According to DFT (PBEsol), Sc$_{2}$CrN$_{3}$ (space group I4/mmm, no. 139) (remark: not the ground state) has a bulk elastic modulus of 218 GPa.
According to HSE06 hybrid DFT, AgCu (space group R$\bar{3}$m, no. 166) has a bulk elastic modulus of 102 GPa.
At the GAM level, NaIrS2 (space group P-3m1) shows a bulk elastic modulus of 69 GPa.
According to r2SCAN meta-GGA, RuAl (space group R$\bar{3}$m, no. 166) has a bulk elastic modulus of 223 GPa. Experiment gives RuAl (Pm-3m) a bulk modulus of 208 GPa (polycrystal, experimental column of Table 8).
According to DFT (PBEsol), Cu$_{8}$Ga (space group I4/mmm, no. 139) has a bulk elastic modulus of 161 GPa.
At the DFT (PBEsol) level, Sr2Ni2Ru2Si3Ge (space group C2) shows a bulk elastic modulus of 94 GPa.
According to DFT (PBEsol), RbAlBr$_{3}$Cl$_{3}$ (space group P1, no. 1) has a bulk elastic modulus of 5 GPa.
According to DFT (PBEsol), NbTi2AlB (space group P4/mmm) has a bulk elastic modulus of 151 GPa.
According to HSE06 hybrid DFT, Nb$_{4}$TaMo (space group P$\bar{3}$m1, no. 164) has a bulk elastic modulus of 196 GPa.
According to SevenNet-l3i5 (machine-learned potential), RbTlPdF3Br (space group Pm) has a bulk elastic modulus of 13 GPa.
At the DFT (PBEsol) level, Na3LiSe2 (space group P-4m2) shows a bulk elastic modulus of 27 GPa.
At the MACE-MPA-0 (machine-learned potential) level, Zn2SiO4 (space group I-42m) shows a bulk elastic modulus of 100 GPa.
At the r2SCAN meta-GGA level, InGa$_{3}$Al$_{2}$N$_{6}$ (space group Pmm2, no. 25) shows a bulk elastic modulus of 189 GPa.
According to DFT (PBEsol), Y5Co4Cu (space group P4/mmm) has a bulk elastic modulus of 91 GPa.
According to PET-MAD-S 1.6 (machine-learned potential), ScRhGa (space group P$\bar{6}$m2, no. 187) has a bulk elastic modulus of 121 GPa.
At the PET-OMAD-S (machine-learned potential) level, Ca$_{2}$IrH$_{5}$ (space group I4mm, no. 107) shows a bulk elastic modulus of 52 GPa.
At the PET-MAD-S 1.6 (machine-learned potential) level, Zr$_{3}$TaV$_{4}$Ge$_{4}$ (space group I4mm, no. 107) shows a bulk elastic modulus of 148 GPa.
At the BEEF-vdW level, InAl2P2Sb (space group I-4m2) shows a bulk elastic modulus of 61 GPa.
At the PET-OMat-S (machine-learned potential) level, CaPd2Al (space group Pmmn) shows a bulk elastic modulus of 50 GPa.
According to MACE-MPA-0 (machine-learned potential), NaSrCaInBr$_{6}$ (space group R3, no. 146) has a bulk elastic modulus of 19 GPa.
According to DFT (PBEsol), Ni4In5Sn3 (space group P-43m) has a bulk elastic modulus of 95 GPa.
At the PET-MAD-S 1.6 (machine-learned potential) level, Pt$_{3}$IrSi$_{2}$ (space group P$\bar{4}$m2, no. 115) shows a bulk elastic modulus of 214 GPa.
According to SevenNet-0 (machine-learned potential), Ca$_{2}$Cu (space group I4/mmm, no. 139) has a bulk elastic modulus of 31 GPa.
At the MACE-MPA-0+D3(BJ) (machine-learned potential) level, CsLiSnBr$_{2}$Cl$_{4}$ (space group C2, no. 5) shows a bulk elastic modulus of 11 GPa.
At the PET-MAD-S 1.6 (machine-learned potential) level, Ti$_{2}$GaP (space group R$\bar{3}$m, no. 166) shows a bulk elastic modulus of 121 GPa.
At the DFT (PBEsol) level, NbNi$_{3}$ (space group P6$_{3}$/mmc, no. 194) shows a bulk elastic modulus of 235 GPa.
At the rVV10 level, BiSbAs2 (space group R3m) shows a bulk elastic modulus of 32 GPa.
At the PET-OMat-S (machine-learned potential) level, YRuIrGa$_{2}$ (space group I$\bar{4}$m2, no. 119) shows a bulk elastic modulus of 127 GPa.
According to DFT (PBEsol), CsKSbH (space group P3m1, no. 156) has a bulk elastic modulus of 8 GPa.
At the r2SCAN meta-GGA level, Cu$_{2}$InAlO$_{4}$ (space group P2/m, no. 10) shows a bulk elastic modulus of 162 GPa.
According to DFT-LDA, ZrIrSb (space group F$\bar{4}$3m, no. 216) has a bulk elastic modulus of 173 GPa.
According to DFT (PBEsol), RbK4CuO2Se (space group P4/mmm) has a bulk elastic modulus of 26 GPa.